HSE06@PBE predicts that the (11-20) surface of alpha-GeTe (space group R3m) (6.2 Å film) has an ionization energy of 4.92 eV. r2SCAN+SOC predicts that the Zr_{Sn}⁰ defect in SnZr₃ (space group Fm-3m, no. 225) (32-atom supercell, Zr-rich conditions) (remark: doubtful: it includes the strain energy of another functional's geometry) has a formation energy of 0.49 eV. PET-OMat-S (machine-learned potential) predicts that ordered Hf₀.₈Zr₀.₂N (space group I4/mmm, no. 139) has a c44 of 103.1 GPa and a ν (Hill average) of 0.274. DFT (LDA) gives the (010) surface of In5GaAs6 (space group Cm) (19.5 Å film) an ionization energy of 4.94 eV. HSE03 gives lithium aluminum disulfide(11-20) surface (space group P3m1, no. 156) (d_slab = 7.5 Å) a calculated band-gap energy of 3.51 eV. PET-MAD-S 1.6 (machine-learned potential) predicts that WSiC₂(11-20) surface (space group R3m, no. 160) (d_slab = 7.8 Å) has a surface formation energy of 2.40 J/m2. DFT (LDA) predicts that a two-dimensional structure of tantalum disulfide (space group R-3m, no. 166) (3-layer stack) has a density of states within about 0.2 eV of the Fermi energy of 0.493 states/eV per atom. DFT-r2SCAN predicts that Pd₂LaGe₂(100) surface (space group I4/mmm, no. 139) (d_slab = 4.3 Å) has a density of states within about 0.2 eV of the Fermi energy of 0.742 states/eV per atom. DFT-PBEsol predicts that the Au_{P}⁰ defect (next to 1 Au and 3 Tl) in AuTlP₂ (space group R3m, no. 160) (28 atoms per supercell) has a mean outward displacement of first-shell atoms from the defect site of 0.187 angstrom and a displacement d_max of the most displaced host atom of 0.548 angstrom. DFT-PBE predicts that the Va_{S}⁰ defect (next to 3 Nb) in MoNbSe₂S₂ (space group P3m1, no. 156) (24 atoms per supercell) has a density of states within about 0.4 eV of the Fermi energy of 0.301 states/eV per atom. DFT-PBE gives the (010) surface of CaSb2 (space group P21/m) (6.4 Å film) a calculated band-gap energy of 0.00 eV. Measurements on bulk CaSb2 (P21/m) find a band gap of 0 eV (a metal, no gap). PET-MAD-S 1.6 (machine-learned potential) gives gallium phosphide (space group R-3m, no. 166) a volume per atom of 20.3 A^3/atom. When GaP (F-43m) is measured, the volume is 20.24 Å³/atom (diffraction). DFT-PBE predicts that the Co_{Cu}⁰ defect in CoCuLi₄O₄ (space group P2/m, no. 10) (40 atoms per supercell) has a maximum site-projected spin moment of 1.106 μ_B. r2SCAN+D3(BJ) predicts that ZnCd₂SSe₂(100) surface (space group I-4m2, no. 119) (d_slab = 8.4 Å) has an ionization energy of 5.96 eV. DFT (LDA) gives L12 GaFe₃(111) surface (space group Pm-3m, no. 221) (d_slab = 4.2 Å) (remark: doubtful) a surface formation energy of 2.29 J/m2. DFT-PBEsol gives a (001) film of SnO2 (about 8 Å thick, with S for the outermost O) an ionization energy of 6.59 eV. DFT-PBE gives AlGaInBSb₄ (space group Cm, no. 8) a density of 5.190 g/cm³, a mean nearest-neighbour (NN) spacing of 2.527 angstrom, an a-axis length of 16.09 angstrom, a b of 4.274 angstrom, a c-axis length of 7.443 angstrom and an angle between the a and c axes of the conventional cell of 117.5 °. DFT-PBE predicts that VTiGe₂(100) surface (space group Imm2, no. 44) (d_slab = 9.5 Å) (remark: doubtful: it includes the strain energy of another functional's geometry) has a surface formation energy of 1.54 J/m2. DFT-PBE gives TiWO₄(100) surface (space group I-4m2, no. 119) (d_slab = 5.8 Å) (remark: doubtful: it includes the strain energy of another functional's geometry) a surface formation energy of 1.22 J/m2. PET-OMAD-S+D3(BJ) (machine-learned potential) predicts that S substituting for P (next to 1 P) in CuPt-ordered InGaP2 (space group R3m) (1 in 14) has a substitutional energy of -0.51 eV. HSE06@PBE predicts that TaNaN₂(11-20) surface (space group R-3m, no. 166) (d_slab = 4.7 Å) has an EA of 2.59 eV. DFT-PBE gives TaMnSi4 (space group C2/m) a volume per atom of 13.3 A^3/atom. DFT-PBEsol gives zinc-blende gallium bismuthide(110) surface (space group F-43m, no. 216) (d_slab = 6.7 Å) a mean nearest-neighbour (NN) spacing of 2.738 angstrom, a film thickness measured between the outermost atomic centers of 5.007 angstrom and a minimum interatomic distance of 2.734 angstrom. rev-vdW-DF2 gives a sheet of C (space group R-3m) (2 layers) an energy of cleavage of 0.38 J/m2.